DFT results

Compound & Symmetry & System & Method & Result & observed \\
\hline
trigonal silver fulminate (AgCNO) & R$\bar{3}$, No. 148 & at 12 GPa & r²SCAN & a-axis lattice constant 13.29 Å; c-axis lattice parameter 5.870 Å; ρ 4.988 g/cm3; ⟨d$_{NN}$⟩ 1.419 Å; min. N–1NN distance 1.167 Å; change in cell volume -24.59 % & AgCNO (trigonal, R-3) at ambient pressure: density 3.796 g/cm³ (single crystal, X-ray density, X-ray diffraction); AgCNO (R-3) at ambient pressure: a = 15.39, c = 5.713 Å (diffraction) \\
brookite O$_{2}$Ti & - & - & r²SCAN & a-axis lattice constant 5.131 Å; lattice constant b 9.191 Å; c-axis lattice parameter 5.456 Å; ρ 4.124 g/cm3; ⟨d$_{NN}$⟩ 1.877 Å & a = 9.19 Å (oP24, on the paper's own axes), density 4.17 g/cm³ (brookite, theoretical density) \\
tetragonal GeS$_{2}$ & I$\bar{4}$2d, No. 122 & - & GGA-PBEsol & a-axis lattice constant 5.589 Å; c-axis lattice parameter 9.004 Å; ρ 3.229 g/cm3; ⟨d$_{NN}$⟩ 2.232 Å & a = 5.48, c = 9.14 Å (II); GeS2 (phase not stated): density 3.09 g/cm³ \\
tetragonal Cl$_{5}$Cs$_{2}$GeI & I4mm, No. 107 & +0.75% biaxial strain in the (110) plane & r²SCAN & a-axis lattice constant 7.711 Å; c-axis lattice parameter 10.18 Å; ρ 3.526 g/cm3; ⟨d$_{NN}$⟩ 2.680 Å; min. Cl–1NN distance 2.294 Å; longest Cl bond length in the first coordination shell 2.335 Å & - \\
tetragonal SnC (tin carbide) & P4$_{2}$/mnm, No. 136 & +0.5% uniaxial strain along [001] & r²SCAN & a-axis lattice constant 6.141 Å; c-axis lattice parameter 3.584 Å; ρ 6.425 g/cm3; ⟨d$_{NN}$⟩ 2.161 Å; min. C–1NN distance 2.161 Å; longest C bond length in the first coordination shell 2.216 Å & - \\
gamma-Ca2SiO4 & Pnma & - & r²SCAN & a-axis lattice constant 11.21 Å; lattice constant b 6.747 Å; c-axis lattice parameter 5.076 Å; ρ 2.981 g/cm3; ⟨d$_{NN}$⟩ 1.827 Å & a = 11.224, b = 6.778, c = 5.081 Å (diffraction, on the paper's own axes), density 2.94 g/cm³ (γ, olivine type) \\
rhombohedral Sc$_{2}$InAl$_{2}$N$_{5}$ (scandium indium aluminum nitride) & R$\bar{3}$m, No. 166 & -3.6% biaxial strain in the (0001) plane & r²SCAN & a-axis lattice constant 2.974 Å; c-axis lattice parameter 38.41 Å; ρ 5.567 g/cm3; ⟨d$_{NN}$⟩ 2.109 Å; min. In–1NN distance 2.261 Å; longest In bond length in the first coordination shell 2.261 Å & - \\
tetragonal I$_{4}$K$_{2}$Se & I4/mmm, No. 139 & - & r²SCAN & a-axis lattice constant 8.161 Å; c-axis lattice parameter 9.176 Å; ρ 3.612 g/cm3; ⟨d$_{NN}$⟩ 3.070 Å & - \\
tetragonal HfTiNi$_{2}$Ge$_{4}$ (hafnium titanium nickel germanide) & P4mm, No. 99 & at 10 GPa & r²SCAN & a-axis lattice constant 3.668 Å; c-axis lattice parameter 8.435 Å; ρ 9.282 g/cm3; ⟨d$_{NN}$⟩ 2.491 Å; avg. NN distance at the Hf site (12 neighbors) 2.801 Å & - \\
rhombohedral Mg-Ni compound MgNi & R$\bar{3}$m, No. 166 & - & r²SCAN & a-axis lattice constant 4.963 Å; c-axis lattice parameter 12.06 Å; ρ 4.819 g/cm3; ⟨d$_{NN}$⟩ 2.602 Å & - \\
K2Li2TiTe4 & C222 & - & r²SCAN & a-axis lattice constant 6.505 Å; lattice constant b 14.27 Å; c-axis lattice parameter 6.482 Å; ρ 3.590 g/cm3; ⟨d$_{NN}$⟩ 2.895 Å & - \\
tetragonal MnGa$_{2}$Se$_{4}$ (manganese gallium selenide) & I$\bar{4}$, No. 82 & -1.2% biaxial strain in the (001) plane & HSE & a-axis lattice constant 5.679 Å; c-axis lattice parameter 10.99 Å; ρ 4.782 g/cm3; ⟨d$_{NN}$⟩ 2.441 Å; min. Se–1NN distance 2.421 Å; longest Se bond length in the first coordination shell 2.560 Å & unstrained MnGa2Se4 (defect chalcopyrite, I-4): a = 5.677, c = 10.761 Å \\
LaY3Pd4O10 & Pm & -1.2% biaxial strain in the (001) plane & r²SCAN & a-axis lattice constant 6.398 Å; lattice constant b 5.445 Å; c-axis lattice parameter 6.578 Å; ρ 7.184 g/cm3; ⟨d$_{NN}$⟩ 2.088 Å; min. Pd–1NN distance 2.005 Å & - \\
AlCl3 & R-3 & - & HSE06+D3 & a-axis lattice constant 5.944 Å; c-axis lattice parameter 18.08 Å; ρ 2.401 g/cm3; ⟨d$_{NN}$⟩ 2.319 Å; min. Cl–1NN distance 2.319 Å; longest Cl bond length in the first coordination shell 2.319 Å & AlCl3 (hexagonal): density 2.44 g/cm³ (298 K, fused) \\
TaNb4Mo & Cmmm & +2% uniaxial strain along [100] & r²SCAN & a-axis lattice constant 3.330 Å; lattice constant b 13.70 Å; c-axis lattice parameter 4.647 Å; ρ 10.16 g/cm3; ⟨d$_{NN}$⟩ 2.783 Å; min. Nb–1NN distance 2.758 Å & - \\
orthorhombic Ba$_{2}$CdSb$_{2}$ (barium cadmium antimonide) & Cmc2$_{1}$, No. 36 & - & HSE & a-axis lattice constant 4.906 Å; lattice constant b 18.40 Å; c-axis lattice parameter 8.501 Å; ρ 5.458 g/cm3; ⟨d$_{NN}$⟩ 3.147 Å; average distance from Ba to its 5 nearest neighbors 3.510 Å & - \\
hexagonal CSeTiZr & P$\bar{6}$m2, No. 187 & - & r²SCAN & a-axis lattice constant 3.380 Å; c-axis lattice parameter 12.11 Å; ρ 6.380 g/cm3; ⟨d$_{NN}$⟩ 2.363 Å & - \\
CH4 & C2/c & at 8 GPa & HSE06+D3 & a-axis lattice constant 6.280 Å; lattice constant b 3.319 Å; c-axis lattice parameter 6.277 Å; ρ 0.948 g/cm3; ⟨d$_{NN}$⟩ 1.080 Å; min. H–1NN distance 1.079 Å & - \\
cubic Hf-Ni-Cu-In compound HfNiCuIn & F$\bar{4}$3m, No. 216 & - & r²SCAN & a-axis lattice constant 6.284 Å; ρ 11.12 g/cm3; ⟨d$_{NN}$⟩ 2.721 Å & - \\
hexagonal Ti-Rh-Pt-Ga compound Ti$_{2}$RhPtGa$_{2}$ & P$\bar{6}$m2, No. 187 & +2.4% biaxial strain in the (0001) plane & r²SCAN & a-axis lattice constant 4.494 Å; c-axis lattice parameter 5.217 Å; ρ 9.704 g/cm3; ⟨d$_{NN}$⟩ 2.576 Å; min. Ti–1NN distance 2.539 Å; longest Ti bond length in the first coordination shell 2.920 Å & - \\
HgZnSSe & R3m & - & r²SCAN & a-axis lattice constant 4.070 Å; c-axis lattice parameter 40.66 Å; ρ 6.441 g/cm3; ⟨d$_{NN}$⟩ 2.471 Å; min. Hg–1NN distance 2.511 Å; longest Hg bond length in the first coordination shell 2.626 Å & - \\
tetragonal Ba$_{5}$Au$_{2}$O$_{8}$ (barium gold oxide) & I4/mmm, No. 139 & - & r²SCAN & a-axis lattice constant 8.662 Å; c-axis lattice parameter 7.010 Å; ρ 7.631 g/cm3; ⟨d$_{NN}$⟩ 2.269 Å & - \\
trigonal STeV & P3m1, No. 156 & - & r2SCAN+rVV10 & a-axis lattice constant 3.473 Å; c-axis lattice parameter 12.96 Å; ρ 5.165 g/cm3; ⟨d$_{NN}$⟩ 2.483 Å & - \\
monoclinic S$_{4}$Se$_{2}$Sn$_{3}$ & C2/m, No. 12 & -1.5% uniaxial strain along [010] & r2SCAN+D3(BJ) & a-axis lattice constant 13.92 Å; lattice constant b 3.661 Å; c-axis lattice parameter 8.843 Å; ρ 4.915 g/cm3; ⟨d$_{NN}$⟩ 2.590 Å; min. Se–1NN distance 2.666 Å & - \\
monoclinic Ti$_{2}$Bi$_{5}$O$_{12}$ (titanium bismuth oxide) & C2/m, No. 12 & - & r²SCAN & a-axis lattice constant 12.63 Å; lattice constant b 6.060 Å; c-axis lattice parameter 7.296 Å; ρ 8.297 g/cm3; ⟨d$_{NN}$⟩ 2.121 Å; conventional unit cell angle β 107.2 ° & - \\
tetragonal CdZn$_{3}$Te$_{4}$ (cadmium zinc telluride) & P$\bar{4}$m2, No. 115 & +1.6% biaxial strain in the (001) plane & r²SCAN & a-axis lattice constant 4.460 Å; c-axis lattice parameter 12.29 Å; ρ 5.565 g/cm3; ⟨d$_{NN}$⟩ 2.689 Å; min. Cd–1NN distance 2.820 Å; longest Cd bond length in the first coordination shell 2.820 Å & - \\
rhombohedral AsBa$_{3}$Be$_{3}$H$_{3}$P$_{2}$ & R3, No. 146 & - & r²SCAN & a-axis lattice constant 7.025 Å; c-axis lattice parameter 14.98 Å; ρ 4.504 g/cm3; ⟨d$_{NN}$⟩ 1.934 Å & - \\
rhombohedral CdPb$_{4}$STe$_{4}$ & R$\bar{3}$m, No. 166 & at 2 GPa & r²SCAN & a-axis lattice constant 4.422 Å; c-axis lattice parameter 53.97 Å; ρ 8.086 g/cm3; ⟨d$_{NN}$⟩ 3.084 Å; min. S–1NN distance 2.992 Å; longest S bond length in the first coordination shell 2.992 Å & - \\
tetragonal Fe$_{2}$As (iron arsenide) & P4/nmm, No. 129 & - & r²SCAN & a-axis lattice constant 3.808 Å; c-axis lattice parameter 5.782 Å; ρ 7.391 g/cm3; ⟨d$_{NN}$⟩ 2.502 Å; average distance from As to its 9 nearest neighbors 2.594 Å & a = 3.627, c = 5.973 Å (Cu2Sb type) \\
tetragonal MgZnS$_{2}$ (magnesium zinc sulfide) & P$\bar{4}$m2, No. 115 & -1% biaxial strain in the (001) plane & r²SCAN & a-axis lattice constant 3.857 Å; c-axis lattice parameter 5.612 Å; ρ 3.059 g/cm3; ⟨d$_{NN}$⟩ 2.366 Å; min. Zn–1NN distance 2.346 Å; longest Zn bond length in the first coordination shell 2.346 Å & - \\
orthorhombic GeSi$_{2}$Sn$_{3}$ & Imm2, No. 44 & -1% biaxial strain in the (001) plane & HSE & a-axis lattice constant 4.232 Å; lattice constant b 12.60 Å; c-axis lattice parameter 6.101 Å; ρ 4.949 g/cm3; ⟨d$_{NN}$⟩ 2.502 Å; min. Si–1NN distance 2.400 Å & - \\
tetragonal InTe$_{2}$Tl & I4/mcm, No. 140 & at 4.5 GPa & r²SCAN & a-axis lattice constant 8.203 Å; c-axis lattice parameter 7.065 Å; ρ 8.025 g/cm3; ⟨d$_{NN}$⟩ 2.967 Å; min. In–1NN distance 2.798 Å; longest In bond length in the first coordination shell 2.798 Å & InTe2Tl (I4/mcm) at ambient pressure: a = 8.494 Å \\